MnP2SnSeS5, nanosheet / r²SCAN / calculated bandgap: 1.39 eV
GeBi3SbTe7 (P3m1), neutral Te vacancy (site 7 of 7), 36-atom cell, from the pure elements / r²SCAN (remark: doubtful: it includes the strain energy of another functional's geometry) / energy of formation: 1.82 eV
stishovite (silicon dioxide) (P4_2/mnm) / HSE06@PBE / calculated widest band gap in the vicinity of the Fermi level: 7.845 eV / calculated electronic gap between occupied and empty levels: 7.845 eV [experiment: optical gap = 8.75 eV (single crystal, 290 K, optical absorption threshold)]
SiGeO4 (P1) / PBEsol+D3 (remark: doubtful: it includes the strain energy of another functional's geometry) / enthalpy of formation: -2.04 eV per atom
AlScInYO6 (R3) / r²SCAN / effective mass of electrons: 0.47 m_0
SnSiGe2 (P3m1) / LDA / mean density of states in a window of roughly ±0.4 eV centred on EF: 0.091 states/eV per atom
cesium hexachlorohafnate (Cs2HfCl6) (Fm-3m), (111) surface, 5.9 Å slab / PBE / CBM depth below vacuum: 2.48 eV
Si7C (R3) / LDA / enthalpy of formation: 0.26 eV per atom
MoTaSe4 (P-6m2), neutral Se monovacancy (next to 3 Mo), pure-element reservoirs, 24-atom supercell / PBE (remark: doubtful: it includes the strain energy of another functional's geometry) / energy of formation: 3.06 eV
ZrLi2SiO5 (P4/nmm) / PBEsol / calculated bandgap: 4.74 eV
Ti2ZrHfSi4 (P-1), substitutional Ga impurity at the Si site (next to 1 Hf, 2 Si, 4 Ti and 2 Zr), 1 out of 16 / r2SCAN+D3(BJ)-ATM / mean density of states in a window of roughly ±0.4 eV centred on EF: 0.350 states/eV per atom
IrTiO4 (P2_1/c) / PW91 / calculated bandgap: 0.00 eV